First-principles data

With hybrid DFT (HSE06), we obtain for the (010) surface of InCu3O2 [Cmce] (11.0 Å thick) a theoretical band gap of 0.97 eV.
With DFT (PBEsol), we obtain for ordered CaPbTe1.5S0.5 [I4/mmm] a theoretical band gap of 0.94 eV.
With DFT (r2SCAN), we obtain for the (11-20) surface of V4InC2Sb [P-6m2] (4.6 Å film) a theoretical band gap of 0.00 eV.
Calculations on the (110) surface of TiTa2Mo3 [P4/mmm] (6.7 Å thick) with DFT (PBEsol) yield a theoretical band gap of 0.00 eV.
Calculations on Fr2ZnCdAs2 [Amm2] with OFR2 yield a theoretical band gap of 0.00 eV.
With DFT (r2SCAN), we obtain for the (010) surface of ordered Ga0.75Al0.25As0.5Sb0.5 [Cm] (6.3 Å thick) a theoretical band gap of 0.36 eV.
With mTASK, we obtain for the (110) surface of Sr2CaIn2As4 [C2/m] (8.1 Å thick) a theoretical band gap of 0.87 eV.
Calculations on the (010) surface of Rb4Au2O [C2/m] (10.8 Å film) with hybrid DFT (HSE06) yield a theoretical band gap of 1.62 eV.
With hybrid DFT (HSE06), we obtain for CoPdNi4B2 [Pm] a theoretical band gap of 0.00 eV.
With hybrid DFT (HSE06), we obtain for the (010) surface of Sr4SbBr5 [C2/m] (9.2 Å thick) a theoretical band gap of 1.69 eV.
Calculations on PdFeTe2 [P-3m1] with DFT (r2SCAN) yield a theoretical band gap of 0.00 eV.
Calculations on the (11-20) surface of Hf2AsP [P63/mmc] (9.2 Å film) with SCAN+rVV10 yield a theoretical band gap of 0.00 eV.
With hybrid DFT (HSE06), we obtain for the (11-20) surface of Sc4Pd2AuIn [R-3m] (11.8 Å thick) a theoretical band gap of 0.00 eV.
With r2SCAN+D3(BJ), we obtain for the (100) surface of CdVO3 [Pnma] (21.4 Å film) a theoretical band gap of 0.49 eV.
Calculations on Ba2InSe4 [P21/m] with TASK yield a theoretical band gap of 0.00 eV.
Calculations on the (110) surface of Y2SiSe [I4_1/amd] (8.1 Å thick) with HISS yield a theoretical band gap of 0.00 eV.
Calculations on the (110) surface of BaCaZnAs2 [Cmc2_1] (16.7 Å thick) with hybrid DFT (HSE06) yield a theoretical band gap of 1.43 eV.
Calculations on the (10-10) surface of SrTe [P6_3/mmc] (15.9 Å thick) with DFT-LDA yield a theoretical band gap of 1.73 eV. Experiment gives bulk SrTe (Fm-3m) a smallest direct gap of 3.6 eV (optical spectroscopy).
With DFT (r2SCAN), we obtain for Ag6Cu [R-3] a theoretical band gap of 0.00 eV.
With rev-vdW-DF2, we obtain for a 2D sheet of LiO2Cl [P4_2/ncm] (layer count 1) a theoretical band gap of 3.32 eV.
With hybrid DFT (HSE06), we obtain for the (110) surface of CaScAuTe3 [P21/m] (10.9 Å film) a theoretical band gap of 1.38 eV.
Calculations on the (100) surface of HfWS4 [P2_1] (5.6 Å thick) with hybrid DFT (HSE06) yield a theoretical band gap of 0.00 eV.
With DFT (r2SCAN), we obtain for ordered Zn0.25Hg0.75S0.5Te0.25Se0.25 [Imm2] a theoretical band gap of 0.00 eV.
Calculations on the (100) surface of Sr4Sb2O [I4mm] (12.3 Å film) with MS2 yield a theoretical band gap of 0.00 eV.
Calculations on a (101) film of Lu2BiO2 (about 7 Å thick (on the ordered crystal's own axes)) with HSE12+SOC yield a theoretical band gap of 0.00 eV.
Calculations on GeI2 [R-3m] with hybrid DFT (HSE06) yield a theoretical band gap of 2.59 eV. Measurements on GeI2 (P-3m1) find a band gap of 2.59 eV (optical measurement).
Calculations on B4P2AsSb [Cm] with HSE03 yield a theoretical band gap of 1.13 eV.
Calculations on RbAgAu2Se2 [C2/m] with DD-RSH-CAM yield a theoretical band gap of 3.24 eV.
With hybrid DFT (HSE06), we obtain for the (10-10) surface of Nb2GaN [P6_3/mmc] (10.8 Å thick) a theoretical band gap of 0.00 eV.
With MS1, we obtain for the (100) surface of LaBiTe [Pnma] (8.0 Å thick) a theoretical band gap of 0.00 eV.
Calculations on the (100) surface of FePdNi4 [C2/m] (11.3 Å film) with HSEsol yield a theoretical band gap of 0.00 eV.
With DFT-LDA, we obtain for PbSnSe2 [P4/nmm] a theoretical band gap of 0.00 eV.